Computed values

HSE06 predicts that KScIn2I5Cl (space group P1, triclinic) has a theoretical E$_g$ of 2.95 eV.
r²SCAN gives HgAg$_2$GeTeSSe$_2$ (space group P1, triclinic) a theoretical E$_g$ of 0.32 eV.
PBEsol+D3(BJ) predicts that Ba2AlO3Br (space group P4/nmm) has a theoretical E$_g$ of 2.89 eV.
LDA gives α-GaN (+1.5% shear, axes [0001] and [1-100]) a theoretical E$_g$ of 2.02 eV. In the lab, unstrained GaN (P63mc) shows a band gap of 3.39 eV (300 K).
rev-vdW-DF2 predicts that Li2SnSSe2 (space group Imm2) has a theoretical E$_g$ of 0.72 eV.
HSE06 predicts that Ta3C2P (space group P63/mmc) (on the lattice of Zr3C2P) has a theoretical E$_g$ of 0.00 eV.
DD-r2SCANH predicts that ZrCa$_6$Se$_8$ (space group Fm-3m, cubic) (-0.75% biaxial strain parallel to (001)) has a theoretical E$_g$ of 3.13 eV.
HSE06+D3(BJ) gives In$_2$SeS (space group Cm, monoclinic) (uniaxial strain ∥ [010]: +2%, transverse dimensions constant) a theoretical E$_g$ of 1.87 eV.
rVV10 gives AlGaTe$_3$ (space group Cmc2$_1$, orthorhombic) a theoretical E$_g$ of 0.57 eV.
LDA gives IrTa (space group Pnma, orthorhombic) a theoretical E$_g$ of 0.00 eV.
N12 gives W$_2$ZrO$_8$ (space group P-3m1, trigonal) a theoretical E$_g$ of 3.55 eV. When W2ZrO8 (P213) is measured, the optical gap is 4.0 eV (at an unstated temperature).
PBEsol+D3 gives Hg$_5$STe$_4$ (space group Imm2, orthorhombic) a theoretical E$_g$ of 0.00 eV.
HSE06 predicts that K$_4$STe (space group R-3m, rhombohedral) has a theoretical E$_g$ of 2.78 eV.
HISS gives InAu$_2$Y (space group I4/mmm, tetragonal) a theoretical E$_g$ of 0.00 eV.
HSE06 gives Pd$_7$NiFe (space group Fmm2, orthorhombic) a theoretical E$_g$ of 0.00 eV.
HSE06 predicts that ZnCdAl4O8 (space group C2/m) has a theoretical E$_g$ of 4.36 eV.
HSE06 gives NbBiO$_4$ (space group C2/c, monoclinic) a theoretical E$_g$ of 3.71 eV. When NbBiO4 (phase not stated) is measured, the band gap is 3.5 eV.
HSE06 predicts that BaZnAgGe2 (space group I-4m2) has a theoretical E$_g$ of 0.00 eV.
HSE06 predicts that Al$_2$AgTa (space group P4/mmm, tetragonal) has a theoretical E$_g$ of 0.00 eV.
HSE12s predicts that Cd$_3$LiRbO$_4$ (space group Cm, monoclinic) has a theoretical E$_g$ of 2.33 eV.
PBEsol gives K2PbSnCl6 (space group #146) a theoretical E$_g$ of 2.37 eV.
sX-LDA gives Mo$_3$TiS$_2$Se$_6$ (space group P3m1, trigonal) a theoretical E$_g$ of 0.00 eV.
PBEsol0 gives In3GaO6 (space group Cmc21) (at 12 GPa) a theoretical E$_g$ of 3.23 eV.
GW (G0W0@r2SCAN) predicts that In2AlN3 (space group I-4m2) (+1.5% biaxial strain in the (001) plane, other dimensions held) has a theoretical E$_g$ of 1.28 eV.
HISS predicts that LuLaCa$_2$ (space group P4mm, tetragonal) has a theoretical E$_g$ of 0.00 eV.
DD-RSH-CAM predicts that YLiRb$_2$Br$_6$ (space group Fm-3m, cubic) (lattice fixed to that of Rb$_2$LiYCl$_6$) has a theoretical E$_g$ of 6.45 eV.
HSE06 gives Ir$_2$Te (space group P6$_3$/mmc, hexagonal) a theoretical E$_g$ of 0.00 eV.
HSE06 predicts that Al$_2$CaS$_4$ (space group Cccm, orthorhombic) has a theoretical E$_g$ of 4.86 eV. When Al2CaS4 (Fddd) is measured, the band gap is 4.83 eV (single crystal, 13 K, optical absorption).
LDA predicts that diamond cubic Sn (-1% biaxial strain parallel to (111)) has a theoretical E$_g$ of 0.00 eV. Experiment gives unstrained Sn (α (gray tin), Fd-3m) a band gap of 0.0 eV (zero-gap).
SCAN+rVV10 predicts that Pt$_2$ZrS$_4$Se$_2$ (space group Cm, monoclinic) (remark: doubtful: the cells may differ in a second way, such as a distortion that only some of them made, so their differences needn't come from the stated change) has a theoretical E$_g$ of 1.07 eV.
HISS+SOC gives NbTa$_2$CN$_2$ (space group Pm, monoclinic) (+4.5% shear, axes [100] and [010]) a theoretical E$_g$ of 0.00 eV.
DD-PBE0+SOC predicts that WBi$_2$O$_6$ (space group Aea2, orthorhombic) has a theoretical E$_g$ of 3.48 eV.